Calculated properties

Bi$_{3}$Ga$_{4}$InP$_{2}$ (space group R3m, rhombohedral) by PET-MAD-S 1.6 (machine-learned potential) → elastic constant C44 26.50 GPa, Poisson's ratio (Hill average) 0.262, longitudinal speed of sound in a polycrystal 3.698 km/s, transverse speed of sound in a polycrystal 2.102 km/s, elastic Debye temperature 228.3 K
AuPt$_{4}$ (space group R$\bar{3}$m, rhombohedral) by PBEsol (remark: without LO-TO splitting) → top optical phonon 185 cm-1
FeMn$_{3}$ (space group Pm$\bar{3}$m, cubic) by r2SCAN+rVV10 → density of states within about 0.2 eV of the Fermi level 1.411 states/eV per atom, mean Fermi velocity 3.195 10⁵ m/s
MgNV$_{3}$ (space group Pm$\bar{3}$m, cubic) by vdW-DF → volume 13.3 Å³/atom
B1 NZr, +3% (111) biaxial strain by HSE06 → computed band gap 0.00 eV; vs experiment: unstrained NZr (Fm-3m): band gap 0 eV (a metal, no gap)
LaZn$_{3}$ (space group Pmmn, orthorhombic), in the unit cell of LaAl$_{3}$ by r2SCAN+SOC → density of states within about 0.2 eV of the Fermi level 0.750 states/eV per atom
Pb$_{2}$S$_{5}$Te$_{2}$Zn$_{5}$ (space group R3m, rhombohedral) by HSE06 → energy of formation -0.61 eV/atom
Ag$_{3}$Ga$_{2}$ (space group P$\bar{3}$m1, trigonal) by PBEsol → volume 17.7 Å³/atom
Ba$_{2}$Br$_{6}$CsTl (space group R3, rhombohedral) by PBEsol → mean electron mass 1.19 m_e
Al$_{2}$Ca$_{3}$Se$_{6}$ (space group R3, rhombohedral) by B3PW91 → computed band gap 2.97 eV
Sr2CoCu intermetallic (space group No. 160) by PBEsol → longitudinal speed of sound in a polycrystal 3.120 km/s, transverse speed of sound in a polycrystal 1.661 km/s, elastic Debye temperature 181.5 K
Sn3CSi2 (space group Imm2) by r2SCAN → density 4.823 g/cm³, mean distance to the nearest neighbour 2.323 Å, lattice constant a 3.155 Å, lattice constant b 3.889 Å, lattice constant c 23.82 Å, mean distance from the C site to its 4 nearest neighbours 2.117 Å
anti-rutile NTi$_{2}$, -1% (110) biaxial strain by GFN1-xTB (tight binding) → lowest optical phonon at the zone centre (negative if imaginary) -140.5 cm⁻¹
CuGaO$_{4}$Sn$_{2}$ (space group C2/m, monoclinic), uniaxial strain ε = +1% along [001] by PBEsol → lowest optical phonon at the zone centre (negative if imaginary) 81.17 cm⁻¹
L10 MnPd (space group P4/mmm), +1% biaxial strain in the (001) plane by LAK → density of states within about 0.4 eV of the Fermi level 0.302 states/eV per atom, largest spin moment on one atom 4.148 μB; vs experiment: unstrained MnPd (CuAuI type, P4/mmm): ordered moment 4.4 μB (for Mn, 298 K, neutron diffraction)
HfMg$_{2}$O$_{4}$ (space group Fd$\bar{3}$m, cubic) by DD-PBE0 → computed smallest direct gap 7.320 eV
Ir2CoAl3 (space group P4/mmm) by LDA → density of states within about 0.2 eV of the Fermi level 0.291 states/eV per atom, largest spin moment on one atom 0.000 μB
Al$_{3}$S$_{2}$Se$_{2}$ (space group C2/m, monoclinic) by PBEsol → volume 18.7 Å³/atom
As$_{2}$CdRb$_{2}$Sr (space group P$\bar{4}$m2, tetragonal) by r2SCAN → mean electron mass 0.14 m_e
N$_{2}$ScY (space group Pmm2, orthorhombic) by r2SCAN (remark: doubtful) → mean electron mass 0.22 m_e
GeSe$_{2}$ (space group I$\bar{4}$2d, tetragonal), -1.5% (110) biaxial strain by r2SCAN → static permittivity 9.3
GaMo$_{6}$Pt (space group Pm$\bar{3}$, cubic) by PBEsol → computed band gap 0.00 eV
Ta2WMoAs4 (space group Amm2) by LAK (remark: doubtful: it includes the strain energy of another functional's geometry) → energy of formation -0.25 eV/atom
Sc4Nb3VSi4 (space group I-42m) by r2SCAN → volume 18.1 Å³/atom